Within DFT-HSE06, MgTiIrAl (F-43m) is found to have a calculated minimum direct band gap of 1.874 eV, a hole eff. mass (directional harmonic avg.) of 0.692 m₀, a modulus of rigidity (Hill average) of 84.02 GPa, a Hill-averaged Young's modulus of 215.8 GPa, a c11 of 225.6 GPa and a c12 of 137.5 GPa.
Ir1 Ru1 Y1 (Imma, No. 74) (-3.6% biaxial strain in the (001) plane) was studied in DFT-r2SCAN, where its d_max from Ru to its first coordination shell equals 2.699 Å and its lattice strain perpendicular to the (001) planes equals 5.170 %.
Within optB86b-vdW, Ge3 Hf1 O8 (Cc, No. 9) (remark: doubtful: it includes the strain energy of another functional's geometry) is found to have a ΔE relative to the P2 configuration of 5.320 meV per atom.
SrCu4Sn2 (I4/mcm) (-1.2% biaxial strain in the (001) plane) was studied in HSE12s, where its density of states N(E) averaged over approximately E_F ± 0.4 eV equals 0.234 states/eV per atom, its strain energy per atom equals 1.978 meV per atom and its average in-plane stress (tensile positive) equals -1.411 GPa.
Within PBEsol+DMFT, Cr1 O2 (R3m, No. 160) is found to have a calculated VBM–CBM gap of 0.26 eV.
NiAgPd2Al2 (P3m1) was studied in DFT-r2SCAN, where its density of states N(E) averaged over approximately E_F ± 0.2 eV equals 0.410 states/eV per atom.
Within DFT-PBEsol, O2 W1 (Pbcn, No. 60) is found to have a density of states N(E) averaged over approximately E_F ± 0.4 eV of 0.317 states/eV per atom.
Within DFT-r2SCAN, SrYAuS3 (P21/m) is found to have an average volume per atom of 23.6 Å³/atom.
Within r2SCAN+D3(BJ), S3 Te1 Ti2 (P3m1, No. 156) (at 6 GPa) is found to have a (V − V_0)/V_0 of -10.77 %.
Within DFT-r2SCAN, Al4 As4 Ga3 In3 P6 (Cm, No. 8) is found to have an average of the 4 shortest interatomic distances from the As site of 2.482 Å.
Sc2CF2 (R-3m) (+0.75% shear strain between [11-20] and [0001]) was studied in r2SCAN+D3(BJ) (remark: doubtful), where its hole eff. mass (directional harmonic avg.) equals 1.071 m₀.
K2NiF4-type Ca2GeO4 (+1.5% biaxial strain in the (100) plane) was studied in SCAN, where its electron effective mass equals 0.42 m₀.
Within MACE-MPA-0 (machine-learned potential), Sr3MgO4 (Pm-3m) is found to have a longitudinal sound velocity v_l (polycrystalline) of 6.287 km/s, a transverse elastic wave velocity in the polycrystal of 3.829 km/s and a Debye temperature from elastic constants of 498.8 K.
Within r2SCAN+D3(BJ), BaIn2O4 (R-3m) (+3.6% shear strain between [1-100] and [11-20]) is found to have an electron effective mass of 0.41 m₀.
As measured, unstrained Ba2YNbO6 (Fm-3m) has a highest zone-centre phonon of 806 cm⁻¹ (powder, Raman). cubic double perovskite Ba2YNbO6 (+0.8% biaxial strain in the (001) plane) was studied in DFT-PBEsol (remark: without LO-TO splitting), where its ω_max(Γ) equals 794 cm⁻¹.
Within DFT-HSE06, Co3 Ni1 Pd2 Pt2 (I-4m2, No. 119) (remark: doubtful: it includes the strain energy of another functional's geometry) is found to have a formation energy of -0.32 eV atom⁻¹.